Computed values

Calculations on NaCuH2S2 (Pccm) with WC (remark: doubtful: it relaxed to a cell whose proportions differ from the given one's by over 8%) yield a mean atomic volume of 15.5 Å3/atom.
With DFT (PBEsol), we obtain for CoAl3 (Pm-3m) (+2.4% [111] uniaxial strain) (remark: without LO-TO splitting) a maximum zone-center phonon frequency (no LO-TO splitting) of 422 cm-1.
With DFT (LDA), we obtain for ordered Ge1.5Si1.5N4 (C2) (-1% (010) biaxial strain) (remark: doubtful) a hole effective mass mh* harmonically averaged over directions of 1.371 mₑ.
With optB88-vdW, we obtain for MoSiC2 (R3m) (remark: doubtful: it includes the strain energy of another functional's geometry) a formation energy of 0.22 eV/atom.
Experimentally, W0.5Mo0.5Se2 (alloy, P63/mmc) has a smallest direct gap of 1.6 eV (80 K, reflectance). With DFT (PBEsol), we obtain for ordered W0.5Mo0.5Se2 (P-6m2) a theoretical lowest direct bandgap of 1.336 eV.
With DFT (PBEsol), we obtain for TaNb2WRu2 (P4mm) (-0.75% (110) biaxial strain) a mean atomic volume of 15.7 Å3/atom.
With WC, we obtain for antiperovskite Sc3InN (Pm-3m) a formation energy of -1.24 eV/atom.
Calculations on Ti3Ta2NbC6 (P3m1) (+2.4% biaxial strain in the (0001) plane) with DFT (PBE) yield an electronic density of states near the Fermi level (within about 0.4 eV) of 0.298 states/eV per atom.
With PET-OMat-S+D3(BJ) (machine-learned potential), we obtain for Ga8TeSe7 (P3m1) a compression modulus of 31 GPa.
In the lab, LiF (Fm-3m) shows a volume of 8.17 Å³/atom (diffraction). Calculations on LiF (Fm-3m) with DFT (PBE) yield a mean atomic volume of 8.4 Å3/atom.
Calculations on molybdenum monocarbide (Fm-3m) (lattice fixed to that of VC) with DFT (PBE) yield a compression modulus of 607 GPa.
With PET-MAD-S 1.6 (machine-learned potential), we obtain for LiLa4CuO8 (Cmmm) (+2.4% uniaxial deformation along [100], cell otherwise fixed) an E_strained − E_unstrained of 4.775 meV atom⁻¹ and a uniaxial stress (+ tensile, − compressive) of 4.802 GPa.
Calculations on YAl2Si2 (P-3m1) (-1.2% [1-100] uniaxial strain) with DFT (PBE) yield an electronic density of states near the Fermi level (within about 0.2 eV) of 0.332 states/eV per atom, an E_strained − E_unstrained of 1.017 meV atom⁻¹ and a uniaxial stress (+ tensile, − compressive) of -1.260 GPa.
With PET-OMAD-S (machine-learned potential), we obtain for BaSrHgP2 (P3m1) a compression modulus of 43 GPa.
With DFT (r2SCAN), we obtain for SrAl2B2O7 (R32) a theoretical bandgap of 5.25 eV.
Experiment gives V (Im-3m) a bulk modulus of 158 GPa. With MACE-MPA-0 (machine-learned potential), we obtain for bcc vanadium metal a compression modulus of 185 GPa.
Calculations on CuCoOSe (R3m) with DFT (r2SCAN) (remark: doubtful: it includes the strain energy of another functional's geometry) yield a formation energy of -0.46 eV/atom.
Calculations on PtPd2NiSi4 (Pm) with PET-OMAD-S (machine-learned potential) yield a mean atomic volume of 14.0 Å3/atom.
In the lab, SiC (P63mc) shows a band gap of 2.86 eV (8H, indirect, exciton gap). Calculations on 8H-SiC (P63mc) with HSE06@PBE yield a theoretical bandgap of 2.71 eV.
Calculations on AgBGe (P63/mmc) (on the lattice of AgBSi) with DFT (PBE) yield a theoretical bandgap of 0.00 eV.
With rev-vdW-DF2, we obtain for ordered W0.25Mo0.75O2 (P-6m2) (-1% [1-100] uniaxial strain) a me* of 0.65 mₑ.
Calculations on FeGeSi (Fmmm) (+3% biaxial (001) strain at constant perpendicular cell length) with DFT (LDA) yield a total magnetic moment per atom of 0.00 μB/atom.
Calculations on full-Heusler VFe2Sn with DFT (PBEsol) (remark: not the ground state) yield a max. atomic spin moment ms of 0.583 μB.
With DFT (r2SCAN), we obtain for AuTe2I (Pmma) (-0.8% [010] uniaxial strain) (remark: doubtful) an electronic density of states near the Fermi level (within about 0.2 eV) of 0.092 states/eV per atom.